Computed values

Crystal & Space group & System & Functional & Remark & Result & measured \\
\hline
Nb2WCN2 & P3m1, trigonal & - & RPBE & - & calculated band gap 0.0 eV & - \\
Sc$_2$Ga$_2$Al$_3$N$_7$ & No. 8 & - & GGA-PBEsol & - & lattice constant a 9.383 Å; lattice constant b 4.302 Å; lattice constant c 6.695 Å; density 5.075 g/cm³; mean distance to the nearest neighbour 2.030 Å; β of the conventional cell 98.51 ° & - \\
MgMnTe2 & Cm & +2.25% uniaxial strain along [001], other dimensions held & SevenNet-l3i5 (machine-learned potential) & - & energy relative to the unstrained cell 3.388 meV/atom; uniaxial stress, positive in tension 1.414 GPa & - \\
Sn$_2$AsF & No. 31 & at 1 GPa & GW (G₀W₀@PBEsol) & - & calculated smallest direct gap 0.996 eV & - \\
Ba$_3$Ti$_2$SnO$_9$ & No. 65 & +2.4% uniaxial strain along [100], other dimensions held & r2SCAN+D3(BJ)-ATM & - & mean electron effective mass 2.15 m_e & - \\
RbSn2P3O12 & R-3 & -0.8% uniaxial strain along [0001] & r²SCAN & - & volume 13 Å³/atom & unstrained RbSn2P3O12 (R-3): volume = 13.39 Å³/atom (293 K, diffraction) \\
Au3AgIn & P3m1 & - & PET-OMat-S (machine-learned potential) & - & formation energy -0.1 eV/atom & - \\
La2Ni2ZnB2 & C2/c, monoclinic & - & GGA-PBE & - & largest spin moment on one atom 0.000 μB & - \\
Nb$_2$Mo$_3$ & No. 12 & +2% uniaxial strain along [100] & r2SCAN+D3(BJ) & - & density of states within about 0.2 eV of the Fermi level 0.538 states/eV per atom & - \\
Ta$_2$CrB$_2$ & No. 127 & - & GGA-PBE & - & volume 11 Å³/atom & - \\
RuFe$_6$ & No. 12 & +3% uniaxial strain along [010] & GGA-PBEsol & - & volume 12 Å³/atom & - \\
SrNi$_2$In$_3$ & No. 191 & - & GGA-PBE & - & net magnetic moment 0.0 μB/atom & - \\
BaSrHfPbO$_6$ & No. 25 & - & GGA-PBE & doubtful & hole mass (harmonic mean over directions) 1.300 m_e & - \\
In4GaSb5 & Imm2 & +1.2% shear strain between [010] and [100] & GGA-PBEsol & - & calculated band gap 0.0 eV & unstrained Ga0.2In0.8Sb (alloy, F-43m): band gap = 0.23 eV (polycrystal, 300 K, electrical and optical) \\
wurtzite beryllium selenide & - & - & MACE-MPA-0 (machine-learned potential) & - & shear modulus (Hill average) 45.35 GPa; Young's modulus (Hill average) 115.6 GPa; elastic constant C11 147.2 GPa; elastic constant C12 57.81 GPa; elastic constant C13 45.67 GPa; elastic constant C33 176.3 GPa & - \\
rocksalt silver monobromide & No. 225 & - & rSCAN & - & calculated band gap 1.2 eV & band gap = 2.8 eV (probably optical gap) \\